We ran GW (G₀W₀@PBE) on AlGaInP3 (P3m1) (-0.75% [1-100] uniaxial strain) and found that its computed minimum direct energy gap is 1.629 eV.

We ran hybrid DFT (HSE06) on ScGaN2 (Pna21) (on the lattice of ScAlN2) and found that its computed minimum direct energy gap is 4.474 eV.

We ran DFT (PBEsol) on SnSi7C8 (R3m) ([0001]–[1-100] shear strain: +1.2%) and found that its computed minimum direct energy gap is 2.168 eV.

We ran DFT (r2SCAN) on AlBiSe3 (R-3c) (remark: doubtful: the gap is so narrow that the bands may be crossed or inverted) and found that its computed minimum direct energy gap is 0.540 eV.

When cubic double perovskite MoZnSr2O6 (+1% [001] uniaxial strain) is calculated with HSE03, the computed minimum direct energy gap is 3.516 eV.

We ran PBE0@PBE on 6H-SiC (P6_3mc) (biaxial ε∥ = -1.2%, (11-20) plane) and found that its computed minimum direct energy gap is 4.821 eV. Experimentally, unstrained SiC (3C, F-43m) has a smallest direct gap of 6.0 eV (298 K).

We ran DFT (PBEsol) on TaAlK4Cl12 (R-3m) (biaxial ε∥ = +2.4%, (10-10) plane) and found that its computed minimum direct energy gap is 1.323 eV.

We ran DFT (PBE) on Ga3PAs2 (Cm) (-1.2% [001] uniaxial strain) and found that its computed minimum direct energy gap is 0.642 eV.

When ZnCdSe2 (P6_3mc) is calculated with hybrid DFT (HSE06), the computed minimum direct energy gap is 1.420 eV. Measurements on ZnCdSe2 (alloy, F-43m) find a band gap of 2.1 eV (experimental value quoted from Adachi's 2009 compilation).

When a sheet of InS (on the lattice of InSe) is calculated with DFT (PBE), the computed minimum direct energy gap is 1.113 eV.

When AlGa2InO6 (R3) (+0.5% [1-100] uniaxial strain) is calculated with SCAN, the computed minimum direct energy gap is 3.496 eV.

We ran GW (G₀W₀@PBE) on TiSiC2 (R3m) (+1.6% [0001] uniaxial strain) and found that its computed minimum direct energy gap is 1.897 eV.

When Ti2SrBaO6 (Pm) is calculated with PBE0, the computed minimum direct energy gap is 4.898 eV. In experiments on Ti2SrBaO6 (alloy, Pm-3m), the smallest direct gap is 3.96 eV (film, optical transmittance).

We ran PBE0 on ZnCdTe2 (P3m1) and found that its computed minimum direct energy gap is 2.348 eV.

We ran AM05 on Rb2HgF4 (I4/mmm) and found that its computed minimum direct energy gap is 3.645 eV.

When ScBN2 (P3m1) is calculated with hybrid DFT (HSE06), the computed minimum direct energy gap is 3.290 eV.

When Ga2SeS (R3m) (+3.38% shear strain between [1-100] and [0001]) is calculated with PBE0@PBE, the computed minimum direct energy gap is 2.500 eV.

We ran hybrid DFT (HSE06) on ZnSiN2 (R3m) and found that its computed minimum direct energy gap is 1.982 eV.

We ran GW (G₀W₀@LDA) on Au4NBr (P-43m) and found that its computed minimum direct energy gap is 1.879 eV.

We ran hybrid DFT (HSE06) on In7AlP8 (P-42m) and found that its computed minimum direct energy gap is 1.685 eV.

When Rb2S3 (Cmc2_1) (lattice parameters set to Cs2S3 values) is calculated with PBEsol+D3(BJ), the computed minimum direct energy gap is 1.349 eV.

When cubic PbCsF3 is calculated with DFT (LDA), the computed minimum direct energy gap is 2.809 eV.

We ran PBE+D3 on AlGaO3 (Cm) and found that its computed minimum direct energy gap is 3.358 eV. In the lab, AlGaO3 (alloy, R-3c) shows a band gap of 6.45 eV (film, XPS energy-loss onset).

When cubic PbCsCl3 is calculated with DFT (PBE), the computed minimum direct energy gap is 2.209 eV.